Computed values

DFT-PBE gives MgCdSnGeO₆ (R3) a conduction-band effective mass of 0.23 m₀.

HSE06@PBE predicts that tantalum pentoxide (Ta₂O₅) (I4/mmm) (at 10 GPa) has a calculated direct gap Eg,dir of 3.676 eV. In experiments on Ta2O5 (Amm2) at ambient pressure, the band gap is 4.0 eV (powder, diffuse reflectance).

HSE06@PBE predicts that Y3TaO7 (C2221) (+3% biaxial strain in the (001) plane) has a calculated bandgap of 5.5 eV.

DFT-PBEsol predicts that TaVSe₅ (I4mm) (at 2 GPa) has a lattice parameter a of 6.558 Å, a c lattice constant of 11.28 Å, a mass per unit volume of 4.293 g/cm³, a mean nearest-neighbour distance of 2.302 Å, a min. V–1NN distance of 2.242 Å and a maximum first-shell bond length around vanadium of 2.324 Å.

DFT-PBEsol predicts that Ba₄As₃ (I4̄3d) has a V/N of 34 Å³ per atom.

SevenNet-l3i5 (machine-learned potential) gives Ba₂TiNbO₆ (P4/mmm) a lowest zone-centre optic mode frequency (negative when imaginary) of -85.57 cm^-1.

DFT-PBE predicts that Ga₂PSb (F4̄3m) has an enthalpy of formation of -0.2 eV atom⁻¹.

DFT-PBEsol gives In2PSb (R-3m) a V/N of 24 Å³ per atom.

DFT-PBE predicts that MoMnCdAl₉ (P6̄m2) has a near-Fermi-level density of states (DOS, window half-width ≈ 0.4 eV) of 0.488 states/eV per atom, a spin polarization near the Fermi level of -12.75 % and a maximum atom-resolved spin moment of 1.252 μ_B.

DFT-PBEsol gives Na₂H₂OTe (Pm) a lattice parameter a of 4.539 Å, a unit-cell parameter b of 4.682 Å, a c lattice constant of 4.989 Å, a mass per unit volume of 3.000 g/cm³, a mean nearest-neighbour distance of 1.666 Å and a lattice parameter β (conventional cell) of 90.28 deg.

DFT-PBE predicts that zincite (zinc oxide) has a shear modulus (VRH average) of 40.97 GPa, an E_VRH of 111.2 GPa, an elastic constant C11 of 187.2 GPa, an elastic constant C12 of 108.0 GPa and an elastic constant C13 of 93.03 GPa. When ZnO (P63mc) is measured, the shear modulus is 46.3 GPa (zincite, single crystal, 298 K, constant electric field), the Young's modulus is 124 GPa (wurtzite, Voigt average from measured single-crystal stiffnesses), the C11 is 209.7 GPa (single crystal), the C12 is 121.1 GPa (single crystal, 300 K) and the C13 is 105.1 GPa (single crystal).

r2SCAN+rVV10 gives PdMoSe4 (P2/m) (on the lattice of PtMoSe4) a mean nearest-neighbour distance of 2.532 Å and a mean Pd-site bond distance (CN = 6) of 2.547 Å.